BaAgZn₂Ga [Imm2]
functional: r2SCAN meta-GGA
a: 4.684 Å
unit-cell parameter b: 4.756 Å
lattice parameter c: 10.15 Å
volumetric mass density: 6.546 g/cm3
mean nearest-neighbour distance: 2.785 Å
shortest Ag–neighbor distance in the first coordination shell: 2.657 Å

ScGa3N3As [P3m1]
functional: DFT (PBEsol)
bulk modulus B: 124 GPa

CdCN2 [R-3m]
functional: DFT (PBEsol)
V/N: 13 A^3/atom
lab value: volume = 13.10 Å³/atom (diffraction)

CaMg₂NP [P4/mmm]
functional: DFT (PBEsol)
optical extinction coefficient at a wavelength of 193 nm: 1.805